First-principles data

GaBa<sub>2</sub>GeTe<sub>5</sub> (#36)
functional: r2SCAN+rVV10
average Bader volume per Ba atom: 27.9 Å³
average Bader volume per Ga atom: 18.1 Å³
average Bader volume per Ge atom: 20.7 Å³
average Bader volume per Te atom: 42.3 Å³

Hg<sub>2</sub>Fr<sub>3</sub>F<sub>9</sub> (#164)
functional: r2SCAN
magnetization M: 0.00 μB/atom

HfScY<sub>2</sub>P<sub>4</sub> (#10)
functional: r2SCAN
Y 4d projected DOS at the Fermi level (states/eV per Y atom): 0.25
Sc 3d projected DOS at the Fermi level (states/eV per Sc atom): 0.26
Hf 5d projected DOS at the Fermi level (states/eV per Hf atom): 0.40
P 3p projected DOS at the Fermi level (states/eV per P atom): 0.074

FeScC<sub>2</sub> (#129)
functional: r2SCAN
resistivity–mean free path product along the worst axis: 62.6 ×10⁻¹⁶ Ω m²

GaSc (#141)
functional: r2SCAN
volume: 19.9 Å^3/atom
observed: GaSc (Cmcm): volume 19.98 Å³/atom (diffraction)

MgCaO<sub>2</sub> (#62)
functional: r2SCAN
calculated smallest direct band-gap energy E<sub>g</sub>,dir: 4.07 eV

RhNiSr<sub>2</sub>O<sub>6</sub> (#14)
functional: r2SCAN+U
shear modulus G: 58.5 GPa
Young's modulus: 155 GPa
Poisson coefficient: 0.32
ρ<sub>calc</sub>: 5.98 g cm⁻³
incompressibility K: 146 GPa
elastic anisotropy index Aᵁ: 0.25

GaRhCoNb (#216)
functional: r2SCAN
magnetization M: 0.50 μB/atom

Rh<sub>2</sub>BaGe<sub>2</sub> (#139)
functional: r2SCAN
plasma energy: 3.15 eV
rms band velocity at the Fermi level: 6.05 ×10⁵ m/s
ρ<sub>0λ</sub> product: 31.2 ×10⁻¹⁶ Ω m²
lowest Drude plasma frequency: 2.72 eV
ω<sub>p</sub>,max: 3.88 eV
ρ<sub>0λ</sub> along the best axis: 24.2 ×10⁻¹⁶ Ω m²

UKCs<sub>2</sub>Cl<sub>6</sub> (#225)
functional: HSE06
calculated bandgap energy: 2.65 eV

Th<sub>2</sub>FeLaN<sub>5</sub> (#140)
functional: r2SCAN
magnitude of the Fe spin magnetic moment with spin-orbit coupling: 2.59 μB

Ga<sub>2</sub>VTi<sub>8</sub> (#71)
functional: r2SCAN
heat of formation: -0.18 eV atom⁻¹